Simulation summary

compound  space group  system  theory  remark  result  lab value
Ta  -  (111) film, about 10 Å thick, with Ti for the outermost Ta  DFT-PBE  -  work function 3.46 eV  -
Cu2 In1 O4 Sc1  P-3m1, trigonal  neutral scandium-on-indium antisite (Sc_In), under -1% of biaxial strain in the (0001) plane, 32-atom cell  DFT-PBE  -  mean outward shift of the defect site's first shell of neighbours -0.051 Å; largest shift of a host atom 0.052 Å  -
Sn3S2Se4  R3  -  DFT-PBE  doubtful: it includes the strain energy of another functional's geometry  energy of formation -0.34 eV per atom  -
YSc2InN4  I4/mmm  Hf substituting for Sc, 1 in 8  DFT-r2SCAN  -  lattice constant a 4.665 Å; lattice constant c 9.258 Å; mean distance from the doped site to its 6 nearest neighbours 2.275 Å; change in volume per atom -0.019 %  -
Ge1 Se1 Sn2 Te2  P3m1, trigonal  -  DFT-PBEsol  -  elastic constant C33 54.95 GPa; elastic constant C44 40.89 GPa; Poisson's ratio (Hill average) 0.229; longitudinal speed of sound in a polycrystal 3.578 km/s; transverse speed of sound in a polycrystal 2.122 km/s; elastic Debye temperature 231.1 K  -
(110)-oriented chalcopyrite CuGaS₂ surface  I-42d, tetragonal  5.6 Å film  DFT-r2SCAN  -  surface energy 0.54 J/m²  -
(11-20)-oriented La1 S3 Y1 surface  P3m1, trigonal  9.0 Å film  DFT-PBEsol  -  calculated band gap 2.16 eV  bulk La1 S3 Y1 (P21/m): band gap 2.0 eV (at an unstated temperature)
ordered WGe₀.₅Si₁.₅  Amm2, orthorhombic  -  DFT-PBEsol  -  calculated band gap 0.00 eV  -
ordered Si₀.₂₅Ge₀.₇₅O₂  C2, monoclinic  neutral oxygen-site vacancy (V_O) (site 3 of 4), 24-atom cell, from the pure elements  DFT-r2SCAN  -  defect formation energy 3.30 eV  -
Si8Ge7C  Pm  -  DFT-r2SCAN  doubtful: it includes the strain energy of another functional's geometry  energy of mixing from SiGe and SiC in the Pm structure 69.32 meV/atom  -
(010)-oriented O5 Ta2 surface  Pmmn, orthorhombic  13.1 Å film  DFT-PBE  -  ionization potential 5.61 eV  -
As1 Bi6 Cl2 O8 P1 Sb2  P1, triclinic  -  DFT-PBE  -  density 7.707 g/cm³; mean distance to the nearest neighbour 2.351 Å; lattice constant a 6.683 Å; lattice constant b 7.761 Å; lattice constant c 8.896 Å; mean distance from P to its 4 nearest neighbours 2.916 Å  -
C6 Si3 Ta1 Ti2  P3m1, trigonal  -  DFT-r2SCAN  -  energy of formation -0.25 eV per atom  -
(11-20)-oriented delta-WN surface  -  5.7 Å film  DFT-PBE  doubtful  density of states within about 0.2 eV of the Fermi level 0.347 states/eV per atom  -
(100)-oriented Mo3 Nb2 surface  C2/m, monoclinic  19.6 Å film  DFT-PBEsol  -  density of states within about 0.2 eV of the Fermi level 0.644 states/eV per atom  -
B1 P1  P6₃/mmc, hexagonal  sheet, 2 layers  r2SCAN+rVV10  -  mean electron mass 0.09 electron masses  -